Computed values

Within r2SCAN+rVV10, CaLaAuSe3 [P21/m] is found to have a distance to the convex hull of 136 meV/atom, a crystal binding energy relative to isolated atoms of 4.72 eV atom⁻¹, a mass density of 6.48 g/cc and a formation energy E_f calculated with spin–orbit coupling (SOC) of -1.660 eV atom⁻¹.

Within DFT (r2SCAN), Zr6TaRh5 [Immm] is found to have a CIE 1976 lightness of 81, an a* (CIELAB colour) of 1, a color parameter b* of 5 and a CIELAB chroma of 5.

Within r2SCAN+U+rVV10, Cu5RhBr12 [C2/m] is found to have a spin polarization P of the electric current of -100 %.

NiRuIr2 [Pmmm] was studied in DFT (r2SCAN), where its ρλ along the worst axis equals 10.9 ×10⁻¹⁶ Ω m².

Within DFT (r2SCAN), La3Pt4Al2 [C2/m] (remark: metallic, and in good metals electrons carry most of the heat) is found to have a ratio of bulk to shear moduli (K/G) of 6.04, a longitudinal speed of sound of 3.35 km/s, a sound velocity v_T (shear mode) of 1.23 km/s, an average sound velocity of 1.40 km/s, a Debye temperature (Θ_D) of 148 K and a minimum lattice thermal conductivity κ_min of 0.41 W/(m·K).

Within DFT (r2SCAN), Ba2MgPt2In3 [Cm] is found to have an interband ε_2 at 3 eV of 12 and an interband ε_2 at 5 eV of 4.3.

Within r2SCAN+rVV10, C13H17NO4S [P21] is found to have a magnitude of the S quadrupole coupling constant of 10.5 MHz and a maximum sulfur nuclear quadrupole resonance (NQR) frequency of 5.63 MHz.

Within r2SCAN+U, K2SrNp2O7 [I4/mmm] is found to have a cell volume per atom of 17.1 Å^3/atom.

Within r2SCAN shifted to the HSE06 gap, AmBrF [P4/nmm] is found to have an ordinary refractive index at 589 nm of 2.19 and a refractive index n_c at 589 nm of 2.11.

Nb4V3Mo4 [C2/m] was studied in DFT (r2SCAN), where its nearest-neighbour Mo–Mo distance equals 2.66 Å, its NN Nb–V separation equals 2.68 Å, its NN V–Mo separation equals 2.68 Å and its NN Nb–Mo separation equals 2.69 Å.

Within DFT (r2SCAN), Ca4NiSn8 [Pmm2] is found to have an interband ε_2 at 0.5 eV of 106, an interband ε_2 at 0.75 eV of 75, an interband ε_2 at 1 eV of 50, an interband ε_2 at 1.25 eV of 38, an interband ε_2 at 1.5 eV of 23 and an interband ε_2 at 2 eV of 12.

NaGdOSe [I-4m2] was studied in r2SCAN shifted to the HSE06 gap, where its long-wavelength refractive index equals 2.14, its electronic dielectric constant equals 4.57, its n(589 nm) equals 2.24, its Δn (long-wavelength limit) equals 0.015, its refractive-index anisotropy at 589 nm equals 0.038 and its ν_d equals 13.

Within DFT (r2SCAN), CrB2O6 [Ibam] is found to have a m*_h,∥c of 1.4 m_e, a hole effective mass along the b axis of 11 m_e and a m_h* along a of 26 m_e.

Y2Ag3In [Fmmm] was studied in DFT (r2SCAN), where its Y 4d PDOS at E_F (states/eV/Y atom) equals 0.93, its Ag 4d PDOS at E_F (states/eV/Ag atom) equals 0.050, its In 5s PDOS at E_F (states/eV/In atom) equals 0.038 and its In 5p PDOS at E_F (states/eV/In atom) equals 0.72.

HfNbAs2Te2 [Imm2] was studied in DFT (r2SCAN), where its Hf 5d PDOS at E_F (states/eV/Hf atom) equals 0.34, its Nb 4d PDOS at E_F (states/eV/Nb atom) equals 0.66, its As 4s PDOS at E_F (states/eV/As atom) equals 0.031, its As 4p PDOS at E_F (states/eV/As atom) equals 0.21, its Te 5s PDOS at E_F (states/eV/Te atom) equals 0.013 and its Te 5p PDOS at E_F (states/eV/Te atom) equals 0.34.

In experiments on CaGaGe (P63/mmc), the volume is 22.31 Å³/atom (diffraction). Within DFT (r2SCAN), CaGaGe [Imm2] is found to have a cell volume per atom of 22.2 Å^3/atom.